Computed values

Within GGA-PBEsol, strontium zirconium tin oxide (Sr2ZrSnO6) [#83] (-1% biaxial strain in the (001) plane) is found to have a lattice constant a of 5.644 Å, a unit-cell edge length c of 4.172 Å, a theoretical density of 6.013 g cm⁻³, a mean NN distance of 2.159 Å, a shortest Sn–neighbor distance in the first coordination shell of 2.033 Å and a first-shell Sn bond distance (max.) of 2.086 Å. Within rev-vdW-DF2, MgPb3O4 [I4mm] (+2.25% biaxial strain in the (001) plane) is found to have a lattice constant a of 5.821 Å, a theoretical density of 7.558 g cm⁻³, a mean NN distance of 2.158 Å, a shortest Pb–neighbor distance in the first coordination shell of 2.363 Å, a first-shell Pb bond distance (max.) of 2.374 Å and an ε_⊥ (normal to the (001) plane) of -4.262 %. barium tin titanium oxide (Ba2SnTiO6) [#99] was studied in r²SCAN, where its lattice constant a equals 5.731 Å, its unit-cell edge length c equals 4.136 Å, its theoretical density equals 6.567 g cm⁻³, its mean NN distance equals 2.142 Å, its shortest Ti–neighbor distance in the first coordination shell equals 1.827 Å and its first-shell Ti bond distance (max.) equals 1.982 Å. Within r²SCAN, SnGeTe2 [#123] is found to have a lattice constant a of 4.371 Å, a unit-cell edge length c of 6.181 Å, a theoretical density of 6.278 g cm⁻³ and a mean NN distance of 3.090 Å. yttrium scandium indium nitride (YScIn2N4) [#47] (+2% uniaxial strain along [001]) was studied in GGA-PBEsol, where its lattice constant a equals 3.278 Å, its unit cell dimension b equals 4.675 Å, its unit-cell edge length c equals 6.716 Å, its theoretical density equals 6.770 g cm⁻³, its mean NN distance equals 2.310 Å and its shortest N–neighbor distance in the first coordination shell equals 2.280 Å. Within GGA-PBEsol, CuAu-I-type Ga2AsSb is found to have a lattice constant a of 4.169 Å, a unit-cell edge length c of 5.892 Å, a theoretical density of 5.451 g cm⁻³ and a mean NN distance of 2.524 Å. lead aluminum zirconium oxide (PbAl2ZrO6) [#121] (at 20 GPa) was studied in r²SCAN, where its lattice constant a equals 5.061 Å, its unit-cell edge length c equals 7.442 Å, its theoretical density equals 7.811 g cm⁻³, its mean NN distance equals 1.947 Å, its shortest Zr–neighbor distance in the first coordination shell equals 2.105 Å and its first-shell Zr bond distance (max.) equals 2.105 Å. Within GGA-PBE, Ca5Ni14B10 [Fmmm] is found to have a lattice constant a of 5.022 Å, a unit cell dimension b of 8.836 Å and a unit-cell edge length c of 29.27 Å. In4GaPAs4 [#107] (+2.25% biaxial strain in the (001) plane) was studied in GGA-PBE, where its lattice constant a equals 4.081 Å, its unit-cell edge length c equals 27.97 Å, its theoretical density equals 6.127 g cm⁻³, its mean NN distance equals 2.727 Å, its shortest As–neighbor distance in the first coordination shell equals 2.663 Å and its first-shell As bond distance (max.) equals 2.981 Å. lead hafnium zirconium oxide (Pb2HfZrO6) [#160] (at 6 GPa) was studied in GGA-PBE, where its lattice constant a equals 5.836 Å, its unit-cell edge length c equals 14.45 Å, its theoretical density equals 9.122 g cm⁻³ and its mean NN distance equals 2.114 Å. Within r²SCAN, cubic double perovskite Ba2FeMoO6 is found to have a lattice constant a of 8.069 Å, a theoretical density of 6.604 g cm⁻³ and a mean NN distance of 2.147 Å. Measurements on it find a = 8.06 Å (double perovskite). Within GGA-PBEsol, aktashite (Cu6Hg3As4S12) (-3% uniaxial strain along [0001]) is found to have a lattice constant a of 13.75 Å, a unit-cell edge length c of 8.971 Å, a theoretical density of 5.656 g cm⁻³, a mean NN distance of 2.289 Å, a shortest S–neighbor distance in the first coordination shell of 2.232 Å and a first-shell S bond distance (max.) of 2.570 Å. When unstrained Cu6Hg3As4S12 (aktashite, R3) is measured, a = 13.73, c = 9.329 Å and the density is 5.5 g/cm³. Within PBE+U, lithium nickel vanadium oxide (Li2NiV3O8) [#159] is found to have a lattice constant a of 5.876 Å and a unit-cell edge length c of 9.712 Å. calcium iron nitride (Ca3FeN3) [#176] was studied in GGA-PBEsol, where its lattice constant a equals 7.107 Å, its unit-cell edge length c equals 4.931 Å, its theoretical density equals 3.358 g cm⁻³, its mean NN distance equals 2.045 Å, its shortest Ca–neighbor distance in the first coordination shell equals 2.442 Å and its first-shell Ca bond distance (max.) equals 2.593 Å. Sn6Ge5Si [Cm] was studied in GGA-PBE, where its lattice constant a equals 22.72 Å, its unit cell dimension b equals 4.378 Å, its unit-cell edge length c equals 7.594 Å, its theoretical density equals 5.144 g cm⁻³, its mean NN distance equals 2.598 Å and its lattice angle β of the conventional cell equals 109.4 degrees. breithauptite (NiSb) (+1% uniaxial strain along [0001]) was studied in r²SCAN, where its lattice constant a equals 3.916 Å, its unit-cell edge length c equals 5.181 Å, its theoretical density equals 8.711 g cm⁻³, its mean NN distance equals 2.598 Å, its shortest Sb–neighbor distance in the first coordination shell equals 2.605 Å and its first-shell Sb bond distance (max.) equals 2.605 Å. Experimentally, unstrained NiSb (NiAs type (B8), P63/mmc) has a = 3.942, c = 5.155 Å (50 at.% Sb). Experimentally, unstrained NiSb (breithauptite, P63/mmc) has a density of 8.74 g/cm³ (X-ray density). InAlAsSb [#25] was studied in GGA-PBE, where its lattice constant a equals 4.345 Å, its unit cell dimension b equals 4.387 Å, its unit-cell edge length c equals 6.184 Å, its theoretical density equals 4.768 g cm⁻³, its mean NN distance equals 2.613 Å and its shortest As–neighbor distance in the first coordination shell equals 2.545 Å. Within GGA-PBEsol, manganese aluminum telluride (MnAl2Te4) [#42] (-0.8% biaxial strain in the (001) plane) is found to have a lattice constant a of 8.246 Å, a unit cell dimension b of 8.271 Å, a unit-cell edge length c of 12.28 Å, a theoretical density of 4.910 g cm⁻³, a mean NN distance of 2.640 Å and a shortest Te–neighbor distance in the first coordination shell of 2.635 Å. titanium niobium nitride (Ti3NbN4) [#166] (+1.5% biaxial strain in the (0001) plane) was studied in GGA-PBEsol, where its lattice constant a equals 3.040 Å, its unit-cell edge length c equals 58.58 Å, its theoretical density equals 6.217 g cm⁻³, its mean NN distance equals 2.127 Å, its shortest Nb–neighbor distance in the first coordination shell equals 2.191 Å and its first-shell Nb bond distance (max.) equals 2.195 Å. indium gold oxide (InAu3O2) [#51] was studied in r²SCAN, where its lattice constant a equals 7.633 Å, its unit cell dimension b equals 6.121 Å, its unit-cell edge length c equals 4.959 Å, its theoretical density equals 10.57 g cm⁻³, its mean NN distance equals 2.094 Å and its shortest In–neighbor distance in the first coordination shell equals 2.381 Å. hafnium titanium oxide (HfTiO4) [#47] (+1% biaxial strain in the (001) plane) was studied in r²SCAN, where its lattice constant a equals 3.129 Å, its unit cell dimension b equals 6.716 Å, its unit-cell edge length c equals 6.660 Å, its theoretical density equals 6.890 g cm⁻³, its mean NN distance equals 2.013 Å and its shortest Ti–neighbor distance in the first coordination shell equals 1.989 Å. Experiment gives unstrained HfTiO4 (Pbcn) a density of 7.21 g/cm³. beta-TaNO [#14] (+2% uniaxial strain along [100]) was studied in GGA-PBE, where its lattice constant a equals 5.108 Å, its unit cell dimension b equals 5.042 Å, its unit-cell edge length c equals 5.212 Å, its theoretical density equals 10.62 g cm⁻³, its mean NN distance equals 2.042 Å and its shortest O–neighbor distance in the first coordination shell equals 2.031 Å. Measurements on TaNO (baddeleyite (monoclinic), P21/c) find a = 4.967, b = 5.035, c = 5.183 Å (300 K, powder XRD, on the paper's own axes). Within GGA-PBEsol, SiGe3C4 [#215] (-3% biaxial strain in the (111) plane) is found to have a lattice constant a of 4.435 Å, a theoretical density of 5.604 g cm⁻³, a mean NN distance of 1.890 Å, a shortest C–neighbor distance in the first coordination shell of 1.860 Å, a first-shell C bond distance (max.) of 1.963 Å and an ε_⊥ (normal to the (111) plane) of 0.820 %. copper zinc oxide (CuZnO2) [#115] (+3% biaxial strain in the (001) plane) was studied in DFT-LDA, where its lattice constant a equals 3.267 Å, its unit-cell edge length c equals 8.304 Å, its theoretical density equals 6.029 g cm⁻³, its mean NN distance equals 1.929 Å, its shortest O–neighbor distance in the first coordination shell equals 1.903 Å and its first-shell O bond distance (max.) equals 1.959 Å.